When PbAlMn (Pnma, #62) is calculated with hybrid DFT (HSE06), the magnetic moment is 1.4 μB/atom. We ran GAM on CrRh2Pt (C2/m) (remark: doubtful) and found that its magnetic moment is 0.4 μB/atom. When Ni3Fe3SbAs2 (P-62m, #189) is calculated with hybrid DFT (HSE06) (remark: not the ground state), the magnetic moment is 1.0 μB/atom. When SnMnLi2Se4 (I-4, #82) (-3% biaxial strain parallel to (001)) is calculated with TASK, the magnetic moment is 0.0 μB/atom. We ran HSE06+D3(BJ) on Ta2WVS8 (Pmm2) and found that its magnetic moment is 0.2 μB/atom. When NiCu3 (Fm-3m, #225) (cell parameters taken from Cu3Al) is calculated with N12-SX, the magnetic moment is 0.0 μB/atom. We ran DFT (PBEsol) on D019 Fe3Sn (P63/mmc) (+5.4% shear strain between [11-20] and [0001]) and found that its magnetic moment is 1.6 μB/atom. In the lab, unstrained Fe3Sn (P63/mmc) shows a saturation moment per atom of 1.7 μB (single crystal, 2 K, SQUID magnetometry). We ran DFT (r2SCAN) on AlOsCl6 (R-3m, #166) (remark: not the ground state) and found that its magnetic moment is 0.0 μB/atom. When ZrVS3Se (Cm, #8) is calculated with r²SCAN+D3(BJ), the magnetic moment is 0.2 μB/atom. We ran DFT (PBEsol) on Ba2NiCuAs2 (P-6m2) (on the lattice of Ba2NiAuAs2) and found that its magnetic moment is 0.0 μB/atom. When NiWO4 (P2/c) (+2% biaxial strain in the (001) plane, other dimensions held) is calculated with PBEsol+U (remark: not the ground state), the magnetic moment is 0.3 μB/atom. When Co3Fe2Ge (P-3m1, #164) is calculated with HSEsol, the magnetic moment is 1.8 μB/atom. We ran PBEsol+SOC on zinc-blende MnTe (cell parameters taken from MgTe) and found that its magnetic moment is 2.5 μB/atom. We ran DFT (r2SCAN) on PtNO2F6 (Cmmm, #65) (at 2 GPa) and found that its magnetic moment is 0.1 μB/atom. When VRuAgAu (Pmmm) is calculated with WC (remark: doubtful), the magnetic moment is 0.3 μB/atom. When Pt2TiSe4Te2 (P-3m1, #164) is calculated with HSE06+D3(BJ), the magnetic moment is 0.0 μB/atom.